Simulation summary

ordered In0.75Ga0.25As (Pmm2)
functional: r2SCAN+SOC
mean atomic volume: 27 Å^3/atom

ordered Ge0.1Sn0.9 (R3m)
functional: LDA
mean atomic volume: 32 Å^3/atom

zirconium tantalum carbide (ZrTa2C) (Cmmm)
functional: vdW-DF-cx
mean atomic volume: 16 Å^3/atom

LiZrPdAl intermetallic (F-43m)
functional: vdW-DF-cx
mean atomic volume: 16 Å^3/atom

lithium cadmium iodide (Li2CdI4) (P-42m), +1.2% isotropic strain within the (001) plane
functional: r2SCAN+D3(BJ)-ATM
mean atomic volume: 36 Å^3/atom

α-quartz silicon(IV) oxide (P3_221)
functional: PBEsol
mean atomic volume: 13 Å^3/atom
observed: volume = 12.55 Å³/atom (diffraction)

Ca6 S5 Se1 (P-62m)
functional: LDA
mean atomic volume: 22 Å^3/atom

Bi1 Mg2 Sb1 Sr1 (P3m1)
functional: r2SCAN
mean atomic volume: 31 Å^3/atom

Ge1 Pd5 Sb1 (P4/mmm)
functional: optB88-vdW
mean atomic volume: 17 Å^3/atom

TiNi2Ge (P63/mmc)
functional: MACE-MPA-0 (machine-learned potential)
mean atomic volume: 13 Å^3/atom

I8BrCl3 (P1)
functional: rVV10
mean atomic volume: 39 Å^3/atom

Ba3Eu3Ca2Mg4 (I4/mmm)
functional: r2SCAN
remark: not the ground state
mean atomic volume: 42 Å^3/atom

tungsten nickel phosphide (WNiP) (P-62m)
functional: MACE-MPA-0 (machine-learned potential)
mean atomic volume: 12 Å^3/atom

zincblende aluminum monophosphide (F-43m), -1.6% isotropic strain within the (111) plane
functional: SevenNet-l3i5 (machine-learned potential)
mean atomic volume: 20 Å^3/atom

scrutinyite (plumbic oxide), +1% [100] uniaxial strain
functional: PBEsol
mean atomic volume: 14 Å^3/atom
observed: unstrained PbO2 (Pbcn): volume = 13.49 Å³/atom (diffraction)

B2 C1 Cu2 La1 (I4/mmm)
functional: PBEsol
mean atomic volume: 12 Å^3/atom

Ga2 In3 P2 Sb3 (C2), +1.6% isotropic strain within the (010) plane
functional: PBEsol
mean atomic volume: 29 Å^3/atom

magnesium zinc oxide (Mg2ZnO3) (P-6m2)
functional: rigid-ion Morse (force field)
mean atomic volume: 11 Å^3/atom

CoAgNi4Ga2 intermetallic (I4/mmm)
functional: SevenNet-0 (machine-learned potential)
mean atomic volume: 12 Å^3/atom

Ca2Ag2Al intermetallic (Immm)
functional: PBEsol
mean atomic volume: 23 Å^3/atom

Ba2AgCu intermetallic (R3m), -3% isotropic strain within the (11-20) plane
functional: MACE-MPA-0 (machine-learned potential)
mean atomic volume: 39 Å^3/atom

As1 Co2 S2 Sb1 (P2_1), +3% [001] uniaxial strain
functional: PBEsol
mean atomic volume: 15 Å^3/atom

zirconium tungsten silicide (ZrWSi) (P-62m)
functional: MACE-MPA-0 (machine-learned potential)
mean atomic volume: 17 Å^3/atom

Al1 C1 Lu1 O1 (R-3m)
functional: PBEsol
mean atomic volume: 13 Å^3/atom